DFT results

formula  symmetry  case  method  remark  result  expt.
In2Ga4Te3S3  -  I_Te defect (next to 3 Ga) in a sheet, substituted fraction x = 1/9  r²SCAN  doubtful  electron work function 4.1 eV  -
Pd2Ag5  #12  -  r²SCAN  -  theoretical bandgap 0.0 eV  -
Cu2CrS4  P-42m  sheet, 3 layers  r2SCAN+rVV10  -  electron affinity (EA) 5.2 eV  -
TiNi3Zn2  #164  (10-10) slab, 10.6 Å thick  BEEF-vdW  -  density of electronic states g(E) within roughly 0.2 eV on either side of the Fermi level 0.729 states/eV per atom  -
Sr2Ti2Bi2OF2  #69  Se_Bi defect, substituted fraction x = 1/8  PBEsol+DMFT  -  largest persistent d-electron local moment in the paramagnet 0.382 μB; maximum equal-time d-shell moment 1.537 μB  -
Sc5Sb4S  I4/mmm  -  SOGGA  doubtful: it includes the strain energy of another functional's geometry  E_form -1.1 eV atom⁻¹  -
SrMg2Ag2Sn2  #166  Mg_Sr[0] defect, pure-element reservoirs, 28-atom supercell  HSE06  doubtful: it includes the strain energy of another functional's geometry  formation energy 2.2 eV  -
B-divanadium pentoxide  #15  Si_V defect, substituted fraction x = 1/8  HSE06  -  theoretical largest energy gap near the Fermi level 2.536 eV; theoretical HOMO-LUMO energy gap ΔE_HL 2.536 eV; total spin magnetic moment of the cell 1 μB; maximum spin magnetic moment on a single atom 0.805 μB  undoped V2O5 (orthorhombic layered (Pmmn)): optical gap = 2.3 eV (single crystal, 300 K, transmission EELS)
Ta5MoPt10  Immm  -  r²SCAN  -  crystal density 19.40 g/cc; mean NN distance 2.767 Å; lattice constant a 7.863 Å; cell length b 7.925 Å; cell length c 8.109 Å; mean Mo–neighbor distance (12 nearest neighbors) 2.796 Å  -
TiTaCN  #160  B_i[0] defect, simulation box of 28 atoms  PBEsol+DMFT  -  largest persistent d-electron local moment in the paramagnet 0.085 μB; maximum equal-time d-shell moment 1.507 μB  -
TaPd6Te  #123  Pd_Te[0] defect, pure-element reservoirs, 32-atom supercell  GGA-PBEsol  -  formation energy 0.2 eV  -
Nb7Mn6  #166  (10-11) slab, 8.4 Å thick  r²SCAN  -  density of electronic states g(E) within roughly 0.2 eV on either side of the Fermi level 0.889 states/eV per atom; spin polarization around the Fermi energy -0.75 %; maximum spin magnetic moment on a single atom 3.992 μB  -
Hf3Pd5  #123  (110) slab, 4.8 Å thick  mBEEF  -  electron work function 4.2 eV  -
NbMo2  #227  -  HSE06  -  atomic volume 17 Å³ per atom  -
Y2Sc2Ge2N  #139  Y_Sc[0] defect, pure-element reservoirs, 35-atom supercell  r²SCAN  -  formation energy 0.8 eV  -
TiV2  #194  -  PET-OMAD-S (machine-learned potential)  -  wavenumber of the lowest-lying optical phonon at the Brillouin zone centre (negative if imaginary) 83.71 cm^-1  -
CrAlF6  P-31c  In substituting for Al, 1 in 6  GGA-PBEsol  -  total spin magnetic moment of the cell 18 μB; maximum spin magnetic moment on a single atom 2.481 μB  -
NbIr3  #194  (0001) slab, 8.9 Å thick  rev-vdW-DF2  -  theoretical bandgap 0.0 eV  -
ScPd7P2  #139  P_Pd[0] defect (11-fold site), simulation box of 30 atoms  r²SCAN  -  mean outward NN displacement Δr around the defect 0.010 Å; largest displacement of a host atom 0.135 Å  -
Nb4WGe3  #140  -  r2SCAN+SOC  doubtful: it includes the strain energy of another functional's geometry  E_form -0.4 eV atom⁻¹  -
GaAl2PSb2  #44  -  PET-OMat-S+D3(BJ) (machine-learned potential)  -  polycrystalline shear modulus in the Voigt-Reuss-Hill approximation 33.52 GPa; Young's modulus (Voigt–Reuss–Hill average) 84.97 GPa; Poisson's ratio from the Hill-averaged bulk and shear moduli 0.267; v_L (polycrystal) 4.972 km/s; v_t (polycrystal) 2.801 km/s; elastic Debye temperature θ_D 314.0 K  -
ordered Ba0.5Ca0.5O  #123  -  RPA@r2SCAN  -  mixing energy relative to BaO and CaO in the Fm-3m structure 198.8 meV per atom  -
NiCo2Te4  #141  V_Ni[0] defect, pure-element reservoirs, 28-atom supercell  GGA-PBEsol  doubtful: it relaxed to a cell whose proportions differ from the given one's by over 8%  formation energy 0.5 eV  -
lithium gallium disulfide (LiGaS2)  #122  -  GGA-PBEsol  -  median optical transition energy 6.184 eV  -
WPtAg  #129  -  SCAN+rVV10  -  density of electronic states g(E) within roughly 0.4 eV on either side of the Fermi level 0.402 states/eV per atom  -
Zr3Ta2C5  -  (100) film, approx. thickness: 14 Å, orientation: {211} (parent cubic basis), substitution: Al for outermost Ta  GGA-PBEsol  -  electron work function 5.1 eV  -
In4BiSb3S8  R-3m  -  r²SCAN  -  crystal density 5.325 g/cc; mean NN distance 2.627 Å; lattice constant a 7.463 Å; cell length c 25.02 Å; mean Bi–neighbor distance (2 nearest neighbors) 2.735 Å; mean Sb–neighbor distance (2 nearest neighbors) 2.693 Å  -
SrPdSi3  I4mm  (100) surface, 4.3 Å film  PET-OMAD-S (machine-learned potential)  -  surface energy σ 0.9 J/m²  -
4H-germanium  #194  -  rev-vdW-DF2  -  theoretical HOMO-LUMO energy gap ΔE_HL 0.029 eV  -
CsPb2Cl5  #71  -  r²SCAN  -  electron band mass 0.47 mₑ  -
GeSeTe  #25  -  r2SCAN+D3(BJ)  -  atomic volume 29 Å³ per atom  -
Sb3Se2  #166  Te_Se defect, substituted fraction x = 1/14  rVV10  -  density of electronic states g(E) within roughly 0.4 eV on either side of the Fermi level 0.563 states/eV per atom  -